1. MgZnO2 (space group R3m), at 4 GPa: PBEsol computed band gap 1.7 eV; vs measured: MgZnO2 (alloy, P63mc): band gap = 4.5 eV (film)
2. HfPbTe2Se2, sheet: revPBE computed band gap 0.0 eV
3. S (space group P3_221), +3% uniaxial strain along [1-100]: GW (G0W0 from PBE) computed band gap 2.9 eV; vs measured: unstrained S (Fddd): band gap = 2.65 eV (298 K)
4. NiAsSe (space group P2_13), at 8 GPa: LDA computed band gap 0.0 eV
5. HfZr2O6 (space group P-3m1), at 2 GPa: GW (G0W0 from PBE) computed band gap 4.9 eV
6. NaZn2BO3F2 (space group R32), at 5 GPa: HSE06@PBE computed band gap 5.0 eV
7. Na6Cl5Br (space group Cmmm), -0.5% biaxial strain in the (010) plane: PBE0@PBE computed band gap 6.8 eV
8. Ge5Si3 (space group R3m): GFN1-xTB (tight binding) computed band gap 0.3 eV